Computed values

Q: What does linear response in r2SCAN give for NiCo₃Si₈ (space group Pm-3m)?
A: The λ is 0.30.

Task: estimate the r2SCAN+DMFT at 600 K with J = 1.1 eV and a fixed double counting, paramagnetic, with an assumed rate for phonons result for GaMn₃Ba₂GeAs₃ (space group P1) (j: 1.1, double counting: fixed, bands: r2scan, kelvin: 600) (remark: sensitive to the assumed scattering).
Answer: thermopower S (DMFT, PM phase, 600 K) 1 μV K⁻¹

Task: estimate the r2SCAN+D4 result for Tm2CdO2Cl4 (space group P-3m1) (temperature: 300).
Answer: isotopically pure average lattice thermal conductivity at 300 K (r2SCAN, BTE) 7.18 W/mK, four-phonon scattering fraction for heat-carrying modes at 300 K from the Boltzmann transport equation with r2SCAN 8.0 % and mean free path above which phonons carry half of the heat at 300 K (Boltzmann transport, r²SCAN) 31.6 nm

Task: estimate the r2SCAN+rVV10 result for Sn₂Cd₂AsP₃ (space group C2).
Answer: BTE-calculated LTC along the a axis at 300 K using r2SCAN 12.11 W/mK, lattice thermal cond. κ_latt ∥ b (T = 300 K, r2SCAN, Boltzmann eq.) 11.18 W/mK, lattice thermal conductivity κL in the c direction at 300 K from the phonon BTE with the r2SCAN functional 12.18 W/mK, mean free path above which phonons carry half of the heat at 300 K (Boltzmann transport, r²SCAN) 321.9 nm, isotopically pure average lattice thermal conductivity at 300 K (r2SCAN, BTE) 12.24 W/mK and four-phonon scattering fraction for heat-carrying modes at 300 K from the Boltzmann transport equation with r2SCAN 17.9 %

Task: estimate the r2SCAN with the gap of HSE06, with independent particles result for Ca12Al8Sb15As (space group Pm).
Answer: film extinction coefficient at 365 nm 2.46 and film n at 365 nm 4.03

Q: What does DFT-r2SCAN give for Mn₃V₃Si₂ (space group R32)?
A: The mass density is 6.46 g/cc, the cohesive energy is 4.54 eV per atom and the Fermi-level density of states is 0.647 per eV per atom.

Q: What does DFT-HSE06 give for MgAlCH (space group R-3m)?
A: The calculated bandgap energy is 1.77 eV.

Measurements on (VO)2P2O7 (Pca21) find a volume of 11.76 Å³/atom (120 K, diffraction).
Q: What does r2SCAN+U give for high-pressure vanadyl pyrophosphate?
A: The volume per atom is 11.4 Å3/atom.

Task: estimate the perturbation theory (r2SCAN) result for InAuZn₂Te₄ (space group I-4) (temperature: 600, bands: hse06, carriers: holes, doping: 19).
Answer: ε_inf specified in the AMSET settings 10.4

Q: What does r2SCAN with the gap of HSE06, with independent particles give for NbTiDyCaO₄N₂ (space group P2₁)?
A: The film extinction coefficient at 193 nm is 1.21 and the film n at 193 nm is 2.20.

Task: estimate the DFT-PBEsol result for Mg13Ag12Al4Ge16 (space group I-43m).
Answer: modulus of elasticity in shear 19 GPa and modulus of elasticity in tension 52 GPa

Task: estimate the Boltzmann transport at a constant relaxation time (r2SCAN's bands fitted to HSE06's, with spin-orbit coupling) result for Sn₃Ge (space group Pmn2₁) (temperature: 300, bands: hse06, doping: 20).
Answer: thermopower at 300 K for electron doping of 10²⁰ cm⁻³ within the constant scattering time approximation -75 μV K⁻¹, electron m*_cond at n = 10²⁰ cm⁻³ and 300 K 0.12 mₑ, n-type Fermi surface complexity factor Nv*K* at 10²⁰ cm⁻³ and 300 K 9.9, maximum n-type power factor at 300 K (τ = 10 fs) 14.1 μW/(cm K²), (S²σ)_max for electron doping along the highest-PF axis (CRTA, τ = 10 fs, T = 300 K) 14.4 μW/(cm K²) and best-to-worst-axis S²σ ratio at 300 K, at the electron concentration that maximises the best-axis S²σ 1.0

Q: What does r2SCAN, harmonic give for ZnOs₄Ti₂Si (space group R-3m) (element: Zn)?
A: The r2SCAN-calculated lowest optical vibrational frequency at Γ (minus sign for imaginary modes) is 109 cm^-1, the r2SCAN frequency of the highest-lying Γ phonon before the LO-TO correction is 326 cm^-1, the min. cell-doubling phonon freq. (r2SCAN, imaginary as negative) is 65 cm^-1, the r2SCAN most negative phonon frequency (0 if no imaginary modes) is 0 cm^-1, the upper limit of the r2SCAN phonon spectrum is 357 cm^-1 and the r²SCAN mean phonon frequency is 199 cm^-1.

Q: What does DFT-r2SCAN give for NiFe₂ (space group I4/mmm)?
A: The volume per atom is 11.6 Å3/atom.

Task: estimate the rev-vdW-DF2 result for BaCa2Bi3 (space group Pmmm).
Answer: volume per atom 33.0 Å3/atom

Task: estimate the r2SCAN+rVV10 result for Ba₂AsF₇ (space group P2₁/c).
Answer: calculated minimum direct band gap 5.61 eV

Q: What does DFT-r2SCAN give for GaRbCs₂OS₂ (10-1) (space group P2₁/c)?
A: The surface formation energy is 0.24 J/m².

Task: estimate the DFT-r2SCAN result for Cu₄CaP₂ (space group P4₂/mnm).
Answer: majority-minus-minority spin polarisation of the current 0.00 %, minimum plasma energy ħω_p over all directions 2.45 eV, free-carrier plasma frequency along the direction where it is highest 3.93 eV, ρλ 31.2 10⁻¹⁶ Ω m², ρ0λ along the optimal transport axis 19.0 10⁻¹⁶ Ω m² and resistivity scaling figure of merit ρ0 × λ (worst axis) 46.0 10⁻¹⁶ Ω m²

As measured, RhCuO2 (R-3m) has an optical gap of 1.9 eV (roughly, at an unstated temperature, by diffuse reflectance, on a powder).
Task: estimate the DFT-PBEsol result for 3R-RhCuO₂.
Answer: calculated bandgap energy 0.66 eV

Experimentally, PdHo2BaO5 (P4/mbm) has a volume of 13.84 Å³/atom (diffraction).
Task: estimate the DFT-r2SCAN result for PdHo₂BaO₅ (space group Pnma).
Answer: volume per atom 14.1 Å3/atom

Q: What does r2SCAN+rVV10 give for SiAs (silicon arsenide) (space group C2/m) (spin-restricted)?
A: The modulus of elasticity in shear is 19.2 GPa and the modulus of elasticity in tension is 48.2 GPa.

Q: What does r2SCANh give for SrTa₂O₆ (strontium metatantalate) (space group P-31m)?
A: The optical permittivity ε_opt is 3.62, the frequency of the lowest Γ-point optical mode is -6 cm^-1 and the wavenumber of the highest vibrational mode at the Brillouin zone center with TO–LO splitting is 780 cm^-1.

Task: estimate the r2SCAN+rVV10 result for Sn₂LaBaO₆ (space group R32).
Answer: optical transmission window width above the lowest-energy plasmon 3.19 eV, photon-energy span of the hyperbolic band 0.00 eV, C* value in CIELAB colour space 18, CIE 1976 lightness (L*) 23, a* (redness/greenness) -3 and b* (yellowness/blueness) -17

Q: What does Ziman's formula (on r2SCAN's electron-phonon coupling, with PBEsol's spin-orbit correction) give for TiHfN₂ (space group P6₃/mmc) (spin-orbit: if heavy)?
A: The phonon-limited TCR at 300 K (r2SCAN, including any SOC correction) is 0.431 % per K.

Task: estimate the DFT-r2SCAN result for ScAlTiO5 (space group Pnma).
Answer: formation energy -3.45 eV per atom

Task: estimate the HSE06, on the structure from r2SCAN result for AuGdO₃ (space group Pbcm).
Answer: ion-clamped dielectric constant from the HSE06 hybrid functional 4.92

Task: estimate the r2SCAN+rVV10 result for Pd₃Se₄ (space group C2/m).
Answer: compression modulus 88 GPa

Task: estimate the r2SCAN+rVV10 result for Cu₄MgLi₇Ge₄ (211) (space group P-43m).
Answer: surface formation energy 1.18 J/m²

Q: What does DFT-HSE06 give for CuLiB₃N₃I₂ (space group P2)?
A: The calculated minimum direct band gap is 4.10 eV and the calculated band gap including spin-orbit coupling is 3.89 eV.

Q: What does r2SCANh, of the electrons alone, at long wavelengths give for NdNbO₄ (neodymium niobate) (space group I4₁/amd)?
A: The double refraction is 0.153 and the index of refraction (n) is 1.895.

Q: What does DFT-r2SCAN give for Pt₇NiSi₄ (space group P-42m)?
A: The compression modulus is 218 GPa.

Q: What does G0W0 with the Bethe-Salpeter equation (from r2SCAN) give for CdHgBr₄ (space group R-3m)?
A: The calculated G0W0+BSE optical gap is 3.07 eV, the G0W0-BSE energy of the first direct exciton is 3.08 eV and the calculated electron–hole binding energy counted in the optical gap E_opt is 0.47 eV.